First-principles data

Experiment gives KCl (Fm-3m) a formation enthalpy of -436.7 kJ/mol (sylvite, 298 K).
Q: What does r2SCAN+D3(BJ) give for KCl (remark: doubtful: it includes the strain energy of another functional's geometry)?
A: The enthalpy of formation is -2.30 eV per atom.

Q: What does DFT (LDA) give for NbSnS2 (P63/mmc) (at 6 GPa)?
A: The electronic density of states near the Fermi level (within about 0.2 eV) is 0.305 states/eV per atom.

Task: estimate the PET-OMAD-S (machine-learned potential) result for orthorhombic Sn2GeSi5 (Cmm2).
Answer: average volume per atom 23.5 Å3/atom

In the lab, In0.5Ga0.5N (alloy, wurtzite, P63mc) shows a band gap of 1.75 eV (film, 295 K, optical absorption).
Q: What does GW (G0W0@PBE) give for InGaN2 (P-4m2) (+1.5% uniaxial strain along [001])?
A: The calculated bandgap energy is 0.84 eV.

Q: What does DFT-PBEsol give for orthorhombic TaTiN2 (Amm2)?
A: The density is 10.53 g/cc, the mean nearest-neighbour distance is 2.168 Å, the a-axis lattice constant is 5.557 Å, the b lattice parameter is 2.898 Å, the cell length c is 15.09 Å and the average distance from the Ti site to its 6 nearest neighbors is 2.170 Å.

When S (amorphous, glassy) is measured, the Poisson's ratio is 0.379 (273 K).
Q: What does DFT-r2SCAN give for S (P3121)?
A: The elastic constant C33 is 120.7 GPa, the elastic constant C44 is 5.18 GPa and the Hill-averaged Poisson ratio is 0.274.

Task: estimate the DFT-PBE result for tetragonal Li6SiWTe8 (P-42m) (under biaxial strain of -1.6% in the (001) plane).
Answer: a-axis lattice constant 6.564 Å, cell length c 13.18 Å, density 3.725 g/cc, mean nearest-neighbour distance 2.627 Å, d_min(Te–first shell) 2.555 Å and longest Te–neighbour distance in the first coordination sphere 2.855 Å

Q: What does DFT-PBEsol give for rhombohedral PbMgS2 (R-3m)?
A: The enthalpy of formation is -0.96 eV per atom.

Task: estimate the PET-OMat-S (machine-learned potential) result for KNaSi7 (P3m1).
Answer: lowest zone-center optical phonon frequency (negative if imaginary) 111.4 1/cm

Task: estimate the vdW-DF-cx result for GeSiC2 (P-6m2) (+1% uniaxial strain along [0001]).
Answer: average volume per atom 15.2 Å3/atom

Task: estimate the DFT-PBE result for tetragonal SnSi3Ge4 (P-4m2) (+1.6% axial strain in the [001] direction).
Answer: elastic strain energy 1.731 meV atom⁻¹ and σ (uniaxial, tension positive) 1.479 GPa

Q: What does DFT-r2SCAN give for orthorhombic IrCo2NiAl4 (Pmmm) ((001) plane strained biaxially by -2.25%, remaining dimensions unchanged)?
A: The magnetic moment is 0.15 Bohr magnetons per atom.

In the lab, PtFe (CuAuI type, P4/mmm) shows an ordered moment of 2.8 μB (for Fe, 300 K, atomically ordered).
Task: estimate the PW91 result for cubic PtFe (Pm-3m) (remark: not the ground state).
Answer: electronic density of states near the Fermi level (within about 0.2 eV) 1.254 states/eV per atom, average Fermi velocity 3.424 10⁵ m/s, degree of spin polarisation around E_F -79.50 % and largest single-site spin moment (m_max) 2.856 Bohr magnetons

Q: What does PET-OMAD-S (machine-learned potential) give for orthorhombic CuAlAsBr (I2_12_12_1) ((001) plane strained biaxially by +1.6%, remaining dimensions unchanged)?
A: The elastic strain energy is 2.911 meV atom⁻¹ and the ⟨σ_∥⟩ (tension positive) is 1.205 GPa.

Task: estimate the DFT-PBEsol result for monoclinic Ga2AlSb3 (Pm).
Answer: calculated lowest direct band-gap energy E_dir 0.312 eV

Task: estimate the SevenNet-0 (machine-learned potential) result for cubic NiV2 (Fm-3m).
Answer: lowest zone-center optical phonon frequency (negative if imaginary) 175.7 1/cm